With B3LYP, of the electrons alone, at long wavelengths, we obtain for cubic InP [F-43m] a birefringence Δn of 0.000 and a refractive index (RI) of 3.132. In the lab, InP (F-43m) shows a refractive index of 3.45 (zincblende, 298 K).

Calculations on CsMg$_{4}$P$_{3}$ [P4/mmm] with Boltzmann equation in r²SCAN yield a fraction of the phonon thermal conductivity carried by interband tunneling at 300 K (r2SCAN BTE) of 3.00 %, a r2SCAN Boltzmann-transport lattice thermal conductivity anisotropy (highest/lowest direction) at 300 K of 4.16, a lowest principal lattice thermal conductivity at 300 K from the phonon Boltzmann equation with r2SCAN force constants of 1.13 W/(m K), a mean ratio of phonon line width to phonon frequency at 300 K (DFT-BTE, r2SCAN) of 1.72 % and an average lattice thermal conductivity at 300 K (r2SCAN) of 3.5 W/(m K).

Calculations on Tl2MgSnS4 [I-42m] with HSE06 hybrid DFT yield a calculated minimum vertical gap between the valence and conduction bands of 1.45 eV and a calculated band gap including spin-orbit coupling of 1.24 eV.

Calculations on La$_{3}$MgO (211) [Pm-3m] with r²SCAN+rVV10 yield a γ$_{surf}$ of 1.13 J m⁻².

With r2SCAN meta-GGA, we obtain for Ti$_{6}$CN$_{3}$ [P2$_{1}$/m] a modulus of rigidity (G) of 121 GPa and an E of 306 GPa.

Calculations on Ba$_{3}$Zn$_{2}$P$_{4}$ [C2/m] with r2SCAN meta-GGA yield a MFP below which phonons contribute 50% of κ$_{lat}$ at 300 K (r²SCAN, BTE) of 31.6 nm and a four-phonon contribution to the total scattering rate of heat-carrying phonons at 300 K (BTE, r2SCAN) of 6.4 %.

With r2SCAN meta-GGA, we obtain for YGa$_{3}$ (221) [Pm-3m] a γ$_{surf}$ of 0.85 J m⁻².

Calculations on Cu4GeO4 [P42/n] with HSE06 hybrid DFT yield a calculated minimum vertical gap between the valence and conduction bands of 2.18 eV.

With r²SCAN+rVV10, we obtain for Na2ZnSnO4 [Pc] an incompressibility of 69 GPa.

Calculations on K$_{2}$Zn$_{6}$O$_{7}$ (010) [Pnnm] with r2SCAN meta-GGA yield a γ$_{surf}$ of 0.77 J m⁻².

With r2SCAN meta-GGA, we obtain for the (011) surface of DyPSe4 [P-1] a γ$_{surf}$ of 0.10 J m⁻².

Calculations on Cs2CdSnSe4 [I-42m] with r²SCAN+rVV10 yield an E$_{f}$ of -1.02 eV per atom.

With r²SCAN+U, we obtain for stibivanite-2O (VSb$_{2}$O$_{5}$) a ρ of 5.16 g/cm³ and an energy above the convex hull of competing phases of 15 meV/atom. When it is measured, the density is 5.26 g/cm³ (stibivanite-2O, calculated from X-ray cell).

Calculations on Sn$_{6}$SiO$_{8}$ [P6$_{3}$mc] with r²SCAN+rVV10 yield an average volume per atom of 17.9 Å³/atom. When Sn6SiO8 (P63mc) is measured, the volume is 18.77 Å³/atom (diffraction).

Calculations on bismuthinite (Bi$_{2}$S$_{3}$) [Pnma] with AMSET (on HSE06's bands) yield a μ$_{n}$ (photodiode) of 25.8 cm2/V·s and a μ$_{p}$ in the photodiode of 7.7 cm2/V·s.

With DD-r²SCANH with spin-orbit coupling, we obtain for Cu2CdSiSe2S2 [C2] a minimum direct energy gap less the fundamental gap with the dielectric-dependent hybrid DD-r²SCANH of 0.00 eV.

Calculations on Rb3SeS2 [P-62m] with r²SCAN's bands fitted to HSE06's (with spin-orbit coupling) yield a bandgap of the input band structure (HSE06 with SOC) of 2.01 eV.

With r²SCAN+D4, we obtain for TiMo$_{5}$ [C2/m] an average volume per atom of 15.5 Å³/atom.

With r2SCAN meta-GGA, we obtain for NbCuGe [Pnma] a modulus of rigidity (G) of 84 GPa and an E of 216 GPa.

With r²SCAN+U+rVV10, we obtain for Gd2W4O15 [P-1] a wavenumber of the softest optical phonon of 56 cm^-1.

Calculations on Sc$_{6}$S$_{5}$ [C2/m] with r2SCAN meta-GGA yield an E$_{p}$,mid/E$_{p}$,max of the three principal plasma energies of 0.99, a solar absorptance of a flat surface of 35 %, a daylight transmittance at a film thickness of 10 nm of 48 %, a plasmonic figure of merit −ε′/ε″ at 633 nm of 1.10, an optical reflectance for 633 nm light of 69 % and a ΔR between polarizations at 633 nm of 3 points.

With r²SCAN+rVV10, we obtain for CuS$_{2}$Br$_{6}$ (-111) [P-1] a γ$_{surf}$ of 0.21 J m⁻².

Calculations on ordered PtCd$_{0.5}$Zn$_{0.5}$ [P4/mmm] with isotropic Eliashberg theory in r²SCAN yield a T$_{c}$ (isotropic Migdal–Eliashberg) of 0.0 K.

Calculations on Ta$_{3}$Ni$_{7}$ [C2/m] with r²SCAN+rVV10 yield an incompressibility of 243 GPa.

Calculations on Mg2CoTa2O8 [C2/c] with derived from displacements and Berry phases for the dielectric response (r²SCAN) yield a wavenumber of the lowest infrared-active vibration of 121 cm^-1.

With r2SCAN meta-GGA, we obtain for Co2Ga2Ge [P-3m1] an E$_{f}$ of -0.15 eV per atom.

With r²SCAN+rVV10, we obtain for schiavinatoite (NbBO$_{4}$) an E$_{f}$ of -2.86 eV per atom.

With HSE06 hybrid DFT, we obtain for ordered Mg$_{0.125}$Cd$_{0.875}$O [P-6m2] a total magnetic moment per atom of 0.00 μB/atom.

Calculations on NiVTe$_{2}$ [Pmna] with r²SCAN+rVV10 yield a largest site-resolved magnetic moment of 1.72 μ_B, a J$_{s}$ of 0.00 T, a Fermi-level spin polarization magnitude of 0.00 % and an energy gain of the FM state over the most stable alternative spin configuration of -48 meV per magnetic atom.

Calculations on Hf$_{2}$TaGe$_{2}$ [P4/mbm] with r2SCAN meta-GGA yield an E$_{p}$,mid/E$_{p}$,max of the three principal plasma energies of 1, a solar absorptance of a flat surface of 48 %, a daylight transmittance at a film thickness of 200 nm of 0.00 %, a plasmonic figure of merit −ε′/ε″ at 555 nm of 0.00, an optical reflectance for 555 nm light of 46 % and a ΔR between polarizations at 555 nm of 6 points.

Calculations on Hf$_{2}$AuAl$_{3}$ (11-23) [R-3m] with r²SCAN+rVV10 yield an electron work function of 4.21 eV.

Calculations on SrLaMnNbO6 [Pc] with r2SCAN meta-GGA yield a largest site-resolved magnetic moment of 4.13 μ_B, a J$_{s}$ of 0.00 T and an energy gain of the FM state over the most stable alternative spin configuration of -12 meV per magnetic atom.